A neutral oxygen-site vacancy (next to 2 Zr) in tetragonal TiZrBa2O6 in P4mm, No. 99 (40-atom cell) was studied in HSE06 hybrid DFT (remark: doubtful), where its computed width of the largest electronic gap close to EF equals 2.794 eV, its cell spin magnetic moment equals 0.492 Bohr magnetons and its maximum local spin moment equals 0.029 Bohr magnetons. Experimentally, undoped TiZrBa2O6 (alloy, Pm-3m) has a band gap of 3.3 eV (diffuse reflectance).
the cubic SnS2 (001) surface in Fd-3m, No. 227 (5.3 Å film) was studied in PW91, where its E_vac − E_CBM equals 4.82 eV. In experiments on SnS2 (2H polytype, hexagonal layered, P-3m1), the electron affinity is 4.16 eV (single crystal, (001) face, 300 K, IPES and XPS secondary electron cut-off).
Ti2SiGe in C2/m was studied in r2SCAN meta-GGA, where its DOS within ~0.2 eV of EF equals 0.516 states/eV per atom.
Within vdW-DF2, the rhombohedral ZnGeN2 (11-20) surface in R3m, No. 160 (4.8 Å film) is found to have an E_vac − E_CBM of 5.37 eV.
Within PBE+D3(BJ), a 2D sheet of monoclinic VHfS4 in P2/m, No. 10 (4 layers) is found to have a computed band gap Eg of 0.00 eV.
CdHg2ZnS4 in Amm2 was studied in Stillinger-Weber (force field), where its bulk modulus K equals 67 GPa.
Within PBE0@PBE, selenium incorporated on the chlorine sublattice in monoclinic CsO3Cl in P2_1/m, No. 11 (25% Se) is found to have a computed width of the largest electronic gap close to EF of 4.864 eV, a computed E_gap (HOMO-LUMO) of 2.952 eV, a cell spin magnetic moment of 1 Bohr magnetons and a maximum local spin moment of 0.145 Bohr magnetons.
hexagonal Si2GeC in P6_3mc, No. 186 was studied in GGA-PBE, where its DOS within ~0.4 eV of EF equals 0.193 states/eV per atom.
Within GGA-PBE, the orthorhombic W3TaSi8 (010) surface in Cmmm, No. 65 (7.9 Å film) is found to have a DOS within ~0.2 eV of EF of 0.599 states/eV per atom.
the trigonal Al2GaInN4 (11-20) surface in P3m1, No. 156 (6.5 Å film) was studied in MACE-MPA-0 (machine-learned potential), where its surface energy equals 1.47 J m-2.
the rhombohedral SnGe (0001) surface in R-3m, No. 166 (21.2 Å film, hydrogen-capped) was studied in GGA-PBE (remark: doubtful: the gap is so narrow that the bands may be crossed or inverted), where its computed Eg^dir equals 0.017 eV.
Within WC, the fcc Ba (111) surface (10.7 Å film) (remark: doubtful: it includes the strain energy of another functional's geometry) is found to have a surface energy of 0.33 J m-2.